First-principles data

rVV10+SOC run on Ga3AlP2Sb2 [Cmm2] (remark: without LO-TO splitting) finished: highest Γ-point phonon frequency = 365 cm⁻¹
DFT-HSE06 run on LaCu2BiO2Se2 [P4mm], (100) plane strained biaxially by +1.5%, remaining dimensions unchanged (remark: without LO-TO splitting) finished: highest Γ-point phonon frequency = 433 cm⁻¹
DFT-PBEsol run on Zr5Hg [P4/mmm], constrained to the Zr5Zn lattice (remark: without LO-TO splitting) finished: highest Γ-point phonon frequency = 222 cm⁻¹
DFT-PBEsol run on Au2SiSe3 [Imm2] (remark: without LO-TO splitting) finished: highest Γ-point phonon frequency = 406 cm⁻¹
DFT-PBEsol run on Zr2In [I4/mmm] (remark: without LO-TO splitting) finished: highest Γ-point phonon frequency = 178 cm⁻¹
rVV10 run on Sn2MoS3Te3 [P3m1] (remark: without LO-TO splitting) finished: highest Γ-point phonon frequency = 320 cm⁻¹
DFT-HSE06 run on GaGeSb [P-3m1] (remark: without LO-TO splitting) finished: highest Γ-point phonon frequency = 256 cm⁻¹
DFT-PBEsol run on SrLaPSe [R3m], ε_biax = +0.8% in the (0001) plane (remark: without LO-TO splitting) finished: highest Γ-point phonon frequency = 236 cm⁻¹
DFT-r2SCAN run on TiZr2N [Immm], constrained to the HfZr2N lattice (remark: without LO-TO splitting) finished: highest Γ-point phonon frequency = 540 cm⁻¹
DFT-PBEsol run on LaAuS2 [R-3m] (remark: without LO-TO splitting) finished: highest Γ-point phonon frequency = 389 cm⁻¹
DFT-r2SCAN run on CuNbO3 [C2/m], (001) plane strained biaxially by +2%, remaining dimensions unchanged (remark: without LO-TO splitting) finished: highest Γ-point phonon frequency = 884 cm⁻¹
DFT-PBEsol run on Zr6CuSn [Pm-3] (remark: without LO-TO splitting) finished: highest Γ-point phonon frequency = 251 cm⁻¹
MACE-MPA-0 (machine-learned potential) run on Hf2Cr3Mn [R-3m] (remark: without LO-TO splitting) finished: highest Γ-point phonon frequency = 343 cm⁻¹
DFT-PBEsol run on SnTaAsO6 [P312] (remark: without LO-TO splitting) finished: highest Γ-point phonon frequency = 758 cm⁻¹
DFT-r2SCAN run on B19 TiPt [Pmma], +4.5% uniaxial strain along [001], other dimensions held (remark: without LO-TO splitting) finished: highest Γ-point phonon frequency = 241 cm⁻¹
DFT-r2SCAN run on Ni5AuSn6 [R-3], -0.75% biaxial strain in the (0001) plane (remark: without LO-TO splitting) finished: highest Γ-point phonon frequency = 250 cm⁻¹
DFT-r2SCAN run on CaY4Se7 [Cm] (remark: without LO-TO splitting) finished: highest Γ-point phonon frequency = 237 cm⁻¹
GFN1-xTB (tight binding) run on InGa2BP4 [Pm] (remark: without LO-TO splitting) finished: highest Γ-point phonon frequency = 527 cm⁻¹
DFT-PBEsol run on Ga5Al2PAs6 [R3m] (remark: without LO-TO splitting) finished: highest Γ-point phonon frequency = 379 cm⁻¹
DFT-r2SCAN run on InAl3As2Sb2 [R3m], at 1.5 GPa (remark: without LO-TO splitting) finished: highest Γ-point phonon frequency = 376 cm⁻¹
DFT-PBEsol run on CaMgPd2Zn [I-4m2] (remark: without LO-TO splitting) finished: highest Γ-point phonon frequency = 272 cm⁻¹
DFT (LDA) run on aluminium monotelluride [Fm-3m], -1.5% [001] uniaxial strain (remark: without LO-TO splitting) finished: highest Γ-point phonon frequency = 186 cm⁻¹
PET-OMat-S (machine-learned potential) run on CoNi2Ga [P4/mmm] (remark: without LO-TO splitting) finished: highest Γ-point phonon frequency = 275 cm⁻¹
DFT-PBEsol run on ZrMoIr6 [P4/mmm] (remark: without LO-TO splitting) finished: highest Γ-point phonon frequency = 227 cm⁻¹
LDA+U run on alpha-platinic oxide [P-3m1] (remark: doubtful: it relaxed to a cell whose proportions differ from the given one's by over 8%; without LO-TO splitting) finished: highest Γ-point phonon frequency = 579 cm⁻¹; vs measured: highest zone-centre phonon = 560 cm⁻¹ (α, Eg, highest of Raman-active modes only, Raman scattering)
DFT-HSE06 run on PtCoZnGa [F-43m] (remark: not the ground state; without LO-TO splitting) finished: highest Γ-point phonon frequency = 193 cm⁻¹
AM05 run on C15 NbCr2 [Fd-3m], ε_biax = +1.5% in the (001) plane (remark: without LO-TO splitting) finished: highest Γ-point phonon frequency = 406 cm⁻¹
PET-OMAD-S+D3(BJ) (machine-learned potential) run on elemental sulfur [Cmme] (remark: without LO-TO splitting) finished: highest Γ-point phonon frequency = 699 cm⁻¹; vs measured: S (Fddd): highest zone-centre phonon = 476.8 cm⁻¹ (vibrational spectroscopy below 20 K)
DFT (LDA) run on Li3TaS3Te [R3m] (remark: without LO-TO splitting) finished: highest Γ-point phonon frequency = 483 cm⁻¹
DFT-r2SCAN run on RbK3S2 [P-4m2] (remark: without LO-TO splitting) finished: highest Γ-point phonon frequency = 188 cm⁻¹
PET-OMat-S (machine-learned potential) run on PdAuZn10 [C2/m] (remark: without LO-TO splitting) finished: highest Γ-point phonon frequency = 187 cm⁻¹
DFT-PBEsol run on CsTaF6 [Fm-3m] (remark: without LO-TO splitting) finished: highest Γ-point phonon frequency = 682 cm⁻¹